zinc-blende ZnS, at 10 gigapascals; rSCAN; m$_e$*: 0.21 m₀ [expt.: ZnS (zincblende, F-43m) at ambient pressure: electron mass 0.3 m_e (298 K)]
Ca$_3$NSb (Pm-3m), +0.8% [001] uniaxial strain; RPBE; m$_e$*: 0.18 m₀
zinc-blende SiGe, at 2 gigapascals; GFN1-xTB (tight binding) (remark: doubtful: the gap is so narrow that the bands may be inverted); m$_e$*: 0.30 m₀
moissanite-6H (SiC), uniaxially strained by +3% along [0001], zero transverse strain; r²SCAN; m$_e$*: 0.63 m₀ [expt.: unstrained SiC (6H, P63mc): electron mass 0.61 m_e]
half-Heusler ScNiSb (F-43m), at 5 gigapascals; r²SCAN; m$_e$*: 0.78 m₀
Na3As-type Li$_3$P; PBE+D3(BJ); m$_e$*: 0.28 m₀
cadmium thiogallate (CdGa$_2$S$_4$); GGA-PBEsol; m$_e$*: 0.21 m₀ [expt.: electron mass 0.21 m_e (single crystal, along c, 10 K, analysis of measured exciton spectra)]
InBr (Cmcm); GGA-PBEsol; m$_e$*: 0.19 m₀
NaTaN2 (R-3m), -1.6% biaxial strain in the (11-20) plane; rev-vdW-DF2 (remark: doubtful); m$_e$*: 0.60 m₀
TiSiC$_2$ (P3m1); r²SCAN (remark: doubtful); m$_e$*: 0.30 m₀
BeCdSSe (P3m1), -2.25% biaxial strain in the (0001) plane, other dimensions held; revPBE; m$_e$*: 0.17 m₀
Al$_2$PAs (P-4m2), biaxially strained by +1% in the (001) plane; GGA-PBEsol; m$_e$*: 0.29 m₀